formula, symmetry, system, theory, remark, top optical phonon [cm⁻¹], measured
Hf3NbCN3, "I4mm, No. 107", -, PET-OMat-S (machine-learned potential), without LO-TO splitting, 629, -
KZrO3, "C2/m, No. 12", -, HSEsol+SOC, without LO-TO splitting, 1070, -
ScNbCr4, "F-43m, No. 216", -, hybrid DFT (HSE06), without LO-TO splitting, 362, -
SrMgCu2Hg2, "P-3m1, No. 164", -, hybrid DFT (HSE06), without LO-TO splitting, 193, -
GeSi3C3Sn, "R3m, No. 160", -, DFT (r2SCAN), without LO-TO splitting, 826, -
HfTi3Si2C6, "P3m1, No. 156", (0001) plane strained biaxially by -1.5%, DFT (r2SCAN), without LO-TO splitting, 819, -
Na4BaSb2, "R-3m, No. 166", -, hybrid DFT (HSE06), without LO-TO splitting, 199, -
Sr2CaRuO6, I4/m, -, DFT (PBEsol), without LO-TO splitting, 745, -
CoC2N2S2, "C2/m, No. 12", pressurized to 2 GPa, r2SCAN+rVV10, without LO-TO splitting, 2183, -
Ti2NiPt, P4mm, -, hybrid DFT (HSE06), without LO-TO splitting, 273, -
Y3Ni2Au, "P4/mmm, No. 123", -, DFT (PBEsol), without LO-TO splitting, 180, -
VNi, "P4/mmm, No. 123", -, DFT-LDA, without LO-TO splitting, 291, -
Cu2TiBr6, "R-3, No. 148", -, rVV10, without LO-TO splitting, 236, -
V3Pd2, "I4/mmm, No. 139", keeping the V3Au2 lattice, DFT (r2SCAN), without LO-TO splitting, 299, -
Y2Cl2I3Br, "P1, No. 1", -, DFT-LDA, without LO-TO splitting, 265, -
AlRhF6, R-3, -, hybrid DFT (HSE06), without LO-TO splitting, 677, -
Zr2AgAs4, "P-4m2, No. 115", -, DFT (r2SCAN), without LO-TO splitting, 225, -
sanmartinite (ZnWO4), -, +1% [010] uniaxial strain, DFT (r2SCAN), without LO-TO splitting, 900, "unstrained ZnWO4 (wolframite, P2/c): highest zone-centre phonon 906.9 cm⁻¹ (highest Raman-active mode (Ag); infrared modes not listed, Raman spectroscopy)"
Sn3SiGe4, "Pmm2, No. 25", -, DFT (PBEsol), without LO-TO splitting, 343, -
orthorhombic ZnGeN2, "Pna21, No. 33", -, DFT (r2SCAN), without LO-TO splitting, 785, "highest zone-centre phonon 785.9 cm⁻¹ (single crystal, polarized micro-Raman)"
Hf2Ti2C, "P-3m1, No. 164", -, DFT (PBEsol), without LO-TO splitting, 595, -
HfRh2Ni, "P4/mmm, No. 123", -, DFT (PBEsol), without LO-TO splitting, 228, -
AgGa2AsSe2, "I-4m2, No. 119", -, DFT-LDA, without LO-TO splitting, 271, -
BaP, "Immm, No. 71", -, DFT (PBEsol), without LO-TO splitting, 432, -